We ran DFT (r2SCAN) on CsAgS3 (C2/c) and found that its atomic volume is 28.6 A^3/atom.
When CuMnPt3 (Cmcm, No. 63) is calculated with DFT (r2SCAN) (remark: not the ground state), the atomic volume is 14.3 A^3/atom.
We ran DFT (r2SCAN) on YCo2B2C (I4/mmm) and found that its atomic volume is 10.6 A^3/atom.
When Ag2Al8Cu2Ni3Pt (Fmm2, No. 42) is calculated with DFT (PBEsol), the atomic volume is 13.7 A^3/atom.
When O4PdSr2 (Pbam, No. 55) is calculated with DFT (PBEsol), the atomic volume is 13.9 A^3/atom.
We ran DFT (r2SCAN) on C6Ti5Zr (C2/m, No. 12) and found that its atomic volume is 10.7 A^3/atom.
We ran SOGGA on HgS (Cmc21) and found that its atomic volume is 25.2 A^3/atom. In the lab, HgS (F-43m) shows a volume of 25.05 Å³/atom (diffraction).
We ran DFT (r2SCAN) on NbPd8 (I4/mmm, No. 139) and found that its atomic volume is 15.1 A^3/atom.
We ran DFT (PBEsol) on As5P2SbZn4 (Cm, No. 8) and found that its atomic volume is 22.2 A^3/atom.
We ran DFT (r2SCAN) on FrCsMn2Br6 (P-6m2) (remark: not the ground state) and found that its atomic volume is 33.8 A^3/atom.
We ran BLYP on Cd3PbSSe3 (Pmm2, No. 25) and found that its atomic volume is 32.6 A^3/atom.
When Nb3VO10 (P1) is calculated with DFT (PBEsol) (remark: doubtful: it relaxed to a cell whose proportions differ from the given one's by over 8%), the atomic volume is 13.4 A^3/atom.
We ran DFT (PBEsol) on HfPd6Zn5 (Cmmm, No. 65) and found that its atomic volume is 14.4 A^3/atom.
We ran DFT (PBEsol) on Hf2AlN MAX phase (P63/mmc) and found that its atomic volume is 15.4 A^3/atom.
When As2CaSrZn (Cmc2_1, No. 36) is calculated with PET-MAD-S 1.6 (machine-learned potential), the atomic volume is 25.0 A^3/atom.
We ran DFT (PBEsol) on americium trichloride (P6_3/m, No. 176) and found that its atomic volume is 23.9 A^3/atom. When it is measured, the volume is 24.86 Å³/atom (diffraction).
When AuTaW (P4/nmm, No. 129) is calculated with PET-OMAD-S (machine-learned potential), the atomic volume is 16.6 A^3/atom.
We ran PET-MAD-S 1.6 (machine-learned potential) on Mg4SSe4Zn (P1, No. 1) and found that its atomic volume is 24.8 A^3/atom.
We ran DFT (r2SCAN) on CoCuS2 (P2_1/m, No. 11) and found that its atomic volume is 16.0 A^3/atom.
We ran DFT (PBEsol) on CdNi6O8Sr (Pm-3, No. 200) and found that its atomic volume is 10.1 A^3/atom.
We ran hybrid DFT (HSE06) on Al3Pt2 (P-3m1) and found that its atomic volume is 15.9 A^3/atom.
We ran DFT (r2SCAN) on In4NP3 (P3m1) and found that its atomic volume is 23.1 A^3/atom.
We ran r²SCAN+rVV10 on S3Sn2Te5W2 (P1, No. 1) and found that its atomic volume is 26.6 A^3/atom.
When S3TaTeW (Cm, No. 8) is calculated with r²SCAN+D3(BJ), the atomic volume is 20.5 A^3/atom.
We ran DFT (r2SCAN) on Al4As2GaN3 (P1, No. 1) and found that its atomic volume is 14.5 A^3/atom.
We ran PET-OMat-S (machine-learned potential) on AuBiIn (P6_3mc, No. 186) and found that its atomic volume is 27.7 A^3/atom.
When rutile hafnium(IV) oxide (P4_2/mnm, No. 136) is calculated with DFT (r2SCAN), the atomic volume is 12.4 A^3/atom. When HfO2 (P21/c) is measured, the volume is 11.53 Å³/atom (diffraction).
When Co8V5 (R-3m, No. 166) is calculated with DFT (r2SCAN) (remark: doubtful), the atomic volume is 11.9 A^3/atom.
We ran MACE-MPA-0 (machine-learned potential) on Ni2ScZn (P4/mmm, No. 123) and found that its atomic volume is 13.9 A^3/atom.
We ran DFT (r2SCAN) on melilite-type Ge2OS6Sr2Zn and found that its atomic volume is 23.1 A^3/atom. Experimentally, it has a volume of 22.92 Å³/atom (293 K, diffraction).
We ran PET-OMat-S (machine-learned potential) on Rh4Sc4Y5 (I4/m, No. 87) and found that its atomic volume is 22.9 A^3/atom.
When Au5Ge6Pd3Sn2Sr4 (Fmm2, No. 42) is calculated with DFT (r2SCAN), the atomic volume is 21.7 A^3/atom.